CsBi2CuS4 (Cmc21): calculated and measured properties

### Volume
| source | value | notes |
|---|---|---|
| measured | 26.35 Å³/atom | diffraction |
| r2SCAN | 26.98 Å³/atom | calculated |
| r²SCANh | 27.11 Å³/atom | calculated |
| r²SCAN+rVV10 | 25.86 Å³/atom | calculated |
| PBE | 27.58 Å³/atom | calculated |